Crystal  Space group  Case  Theory  Remark  Result  lab value
ReSTe  F-43m  (001) surface, 5.0 Å film  DFT-PBE  doubtful: it includes the strain energy of another functional's geometry  surface energy γ 0.6 J/m^2  -
Rh2Ru5(100) surface  C2/m, no. 12  thickness t = 4.4 Å  DFT-PBEsol  -  density of states within about 0.2 eV of the Fermi energy 1.523 states/eV per atom  -
AgCuIn4  I422  Mg substituting for Ag, 1 in 4  MACE-MPA-0 (machine-learned potential)  -  ΔE_sub 0.0 eV  -
chalcostibite copper antimony disulfide(010) surface  -  thickness t = 9.6 Å  DFT-PBE  -  conduction band minimum below the vacuum level 4.3 eV  CuSbS2 (Pnma): electron affinity = 3.43 eV (XPS)
rock-salt PbTe  Fm-3m  -  PBE0@PBE  -  computed electronic band gap 1.6 eV  band gap = 0.19 eV (rock salt, 4 K, earlier experiment)
CsMn2P2  I4/mmm, no. 139  neutral phosphorus interstitial, vs. pure elements, 25 atoms/cell  DFT-PBEsol  doubtful: the run may have ended in a false, metastable or unconverged electronic or spin state  E_form 1.0 eV  -
PtSi2Zr  Pmc2_1, no. 26  -  DFT-PBEsol  -  volume per atom 16 Å³/atom  -
Br5Cs3Zn  I4/mcm, no. 140  -  HSE06@PBE  -  computed largest gap near EF 5.020 eV; computed HOMO-LUMO energy gap ΔEHL 5.020 eV  -